First-principles data

At the SevenNet-l3i5+D3(BJ) (machine-learned potential) level, Br6C18 in Fdd2 shows an average volume per atom of 20.2 Å³ per atom. Experiment gives it a volume of 19.28 Å³/atom (150 K, diffraction).
At the PET-OMAD-S (machine-learned potential) level, ordered In0.2Ga0.8N in Cm (at 6 GPa) shows an average volume per atom of 11.7 Å³ per atom.
At the r2SCAN level, CuO8S2Zn in C2/m shows an average volume per atom of 11.1 Å³ per atom.
At the WC level, Li3Tl in Fm-3m shows an average volume per atom of 18.2 Å³ per atom. Experiment gives it a volume of 18.55 Å³/atom (diffraction).
According to HSE06, HfS2 in Pnma has an average volume per atom of 17.5 Å³ per atom.
At the rigid-ion Morse (force field) level, alpha-SrSiO3 in C2/c (+1.2% uniaxial strain along [010]) shows an average volume per atom of 15.4 Å³ per atom. Experiment gives unstrained SrSiO3 (C2/c) a volume of 14.92 Å³/atom (293 K, diffraction).
At the PBEsol level, Al4Co2CuNi in R-3m shows an average volume per atom of 11.8 Å³ per atom.
According to r2SCAN, stannite Cu2SiTe4Zn (+3% uniaxial strain along [110]) has an average volume per atom of 26.9 Å³ per atom.